First-principles data

HSEsol run on RuCu2Ag [F-43m, no. 216] (remark: without LO-TO splitting) finished: maximum zone-center phonon frequency (no LO-TO splitting) = 213 cm⁻¹
DFT (LDA) run on fluorite-type AuIn2, -0.5% isotropic strain within the (110) plane (remark: without LO-TO splitting) finished: maximum zone-center phonon frequency (no LO-TO splitting) = 142 cm⁻¹
MACE-MPA-0+D3(BJ) (machine-learned potential) run on Ag2N2C2SO [Pm] (remark: doubtful: it relaxed to a cell whose proportions differ from the given one's by over 8%; without LO-TO splitting) finished: maximum zone-center phonon frequency (no LO-TO splitting) = 2215 cm⁻¹
DFT (r2SCAN) run on Ir4PdAuZn6 [I4/mmm], +2% uniaxial strain along [001], other dimensions held (remark: without LO-TO splitting) finished: maximum zone-center phonon frequency (no LO-TO splitting) = 228 cm⁻¹
DFT (r2SCAN) run on YAu2Ge2 [I4/mmm, no. 139], under 9 GPa (remark: without LO-TO splitting) finished: maximum zone-center phonon frequency (no LO-TO splitting) = 329 cm⁻¹
MACE-MPA-0 (machine-learned potential) run on Sc2SiSe [R-3m, no. 166] (remark: without LO-TO splitting) finished: maximum zone-center phonon frequency (no LO-TO splitting) = 334 cm⁻¹
BEEF-vdW run on Ca2AuO2Br [R-3m] (remark: without LO-TO splitting) finished: maximum zone-center phonon frequency (no LO-TO splitting) = 550 cm⁻¹
optB88-vdW run on Ga4TeS3 [P3m1, no. 156] (remark: without LO-TO splitting) finished: maximum zone-center phonon frequency (no LO-TO splitting) = 329 cm⁻¹
DFT (PBEsol) run on In3GaN2As2 [Cm, no. 8], -1% isotropic strain within the (010) plane (remark: without LO-TO splitting) finished: maximum zone-center phonon frequency (no LO-TO splitting) = 546 cm⁻¹
DFT (r2SCAN) run on TaVPt2Al2 [P-4m2, no. 115] (remark: without LO-TO splitting) finished: maximum zone-center phonon frequency (no LO-TO splitting) = 345 cm⁻¹
DFT (r2SCAN) run on B2NP [I-42d], +1% uniaxial strain along [100] (remark: without LO-TO splitting) finished: maximum zone-center phonon frequency (no LO-TO splitting) = 926 cm⁻¹
DFT (PBEsol) run on Rb2ThAu2Se4 [C2/m, no. 12], using the Rb2ThAu2Te4 cell parameters (remark: without LO-TO splitting) finished: maximum zone-center phonon frequency (no LO-TO splitting) = 179 cm⁻¹
hybrid DFT (HSE06) run on CdB2PbO6 [R-3, no. 148] (remark: without LO-TO splitting) finished: maximum zone-center phonon frequency (no LO-TO splitting) = 1243 cm⁻¹
DFT (PBEsol) run on AgZr3 [I4/mmm, no. 139], using the MgZr3 cell parameters (remark: without LO-TO splitting) finished: maximum zone-center phonon frequency (no LO-TO splitting) = 175 cm⁻¹
DFT (r2SCAN) run on LiGaSeS [I212121, no. 24], +0.75% isotropic strain within the (001) plane (remark: without LO-TO splitting) finished: maximum zone-center phonon frequency (no LO-TO splitting) = 352 cm⁻¹
PET-OMat-S (machine-learned potential) run on Mg2Sc3Ag [P4/mmm, no. 123] (remark: without LO-TO splitting) finished: maximum zone-center phonon frequency (no LO-TO splitting) = 255 cm⁻¹
SevenNet-0 (machine-learned potential) run on ZrMo2NbN4 [P4/mmm] (remark: without LO-TO splitting) finished: maximum zone-center phonon frequency (no LO-TO splitting) = 426 cm⁻¹
r²SCAN+D3(BJ) run on SrAl2O4 [Pnma, no. 62] (remark: without LO-TO splitting) finished: maximum zone-center phonon frequency (no LO-TO splitting) = 782 cm⁻¹
DFT (LDA) run on GeSi2C2Sn [P3m1, no. 156] (remark: without LO-TO splitting) finished: maximum zone-center phonon frequency (no LO-TO splitting) = 777 cm⁻¹
DFT (PBEsol) run on cinnabar-type CdTe (remark: without LO-TO splitting) finished: maximum zone-center phonon frequency (no LO-TO splitting) = 169 cm⁻¹; vs experiment: CdTe (F-43m): highest zone-centre phonon 141 cm⁻¹ (Raman scattering)
DFT (PBEsol) run on RbMgInBr6 [P312, no. 149], using the RbCdInBr6 cell parameters (remark: without LO-TO splitting) finished: maximum zone-center phonon frequency (no LO-TO splitting) = 244 cm⁻¹
DFT (r2SCAN) run on Cd2Cu2SiGe [P-6m2, no. 187] (remark: doubtful: it relaxed to a cell whose proportions differ from the given one's by over 8%; without LO-TO splitting) finished: maximum zone-center phonon frequency (no LO-TO splitting) = 302 cm⁻¹
SevenNet-0 (machine-learned potential) run on SnPbGe3Si3 [Pm, no. 6], +1.6% isotropic strain within the (001) plane (remark: without LO-TO splitting) finished: maximum zone-center phonon frequency (no LO-TO splitting) = 334 cm⁻¹
DFT (r2SCAN) run on Cd2SnSiAs4 [I-42m, no. 121] (remark: without LO-TO splitting) finished: maximum zone-center phonon frequency (no LO-TO splitting) = 390 cm⁻¹